Computed values

r²SCAN+rVV10 gives the (10-11) surface of Ni2H (space group P-3m1) (9.6 Å film) a net magnetization of 0.31 μB/atom. HSE06 gives the (110) face of Zr-Pt-In compound ZrPtIn (space group F-43m) (9.0 Å slab) (remark: doubtful: it includes the strain energy of another functional's geometry) a specific surface energy of 1.43 J m-2. r²SCAN gives the neutral hydrogen interstitial (H_i) in cadmium zinc sulfide (Cd2Zn5S7) (space group R3m) (supercell size: 42 atoms, reference: pure elements) an E_form of 2.42 eV. r²SCAN gives the (110) ordered Ba0.5Sr0.25Ca0.25 surface (space group F-43m) (16.6 Å slab) a mean nearest-neighbour distance of 4.077 angstrom, a film thickness measured between the outermost atomic centers of 13.68 angstrom and a smallest interatomic separation of 3.964 angstrom. LDA gives the (100) surface of CoVO4 (space group C2/m) (16.6 Å film) an electron affinity of 7.64 eV. PBEsol gives a thin (0001)-oriented layer of Pt-Ag compound Pt3Ag2 (approximately 12 Å thick) a lattice parameter a of 2.751 angstrom, a mean nearest-neighbour distance of 2.751 angstrom and a distance between the outermost atomic planes of 9.425 angstrom. r²SCAN predicts that a neutral scandium antisite on the aluminum site (Sc_Al) in Y-Sc-Al compound YSc2Al (space group P4/mmm) (supercell of 32 atoms) has a density of states within about 0.4 eV of the Fermi energy of 1.209 states/eV per atom. LDA predicts that cesium uranium silver selenide (CsUAgSe3) (space group Cmcm) has a net magnetization of 0.33 μB/atom. HSE06 predicts that IrMo4RuTaW (space group Pmm2) has a density of states within about 0.4 eV of the Fermi energy of 0.747 states/eV per atom, a highest phonon frequency at q = 0 for the cell used in the calculation of 276.9 cm-1 and a ΔH_mix relative to W2Mo4RuIr (Pmmm) and Ta2Mo4RuIr (Pmmm) of -6.844 meV/atom. HSE06 predicts that the (001) face of sodium thorium silver selenide (Na2ThAg2Se4) (space group C2/m) (13.9 Å slab) has a theoretical Eg^dir of 2.154 eV. r²SCAN gives LaNO2Sc2 (space group P-3m1) a density of states within about 0.4 eV of the Fermi energy of 0.241 states/eV per atom. HSE06 gives substitutional tantalum on the vanadium site (Ta_V) in strontium vanadium oxide (Sr3V2O8) (space group R-3m) (on 1 of 4 sublattice sites) a theoretical widest band gap in the vicinity of the Fermi level of 5.314 eV and a theoretical occupied-unoccupied gap of 5.314 eV. As measured, undoped Sr3V2O8 (R-3m) has a band gap of 3.45 eV (powder, 295 K, UV-visible diffuse reflectance).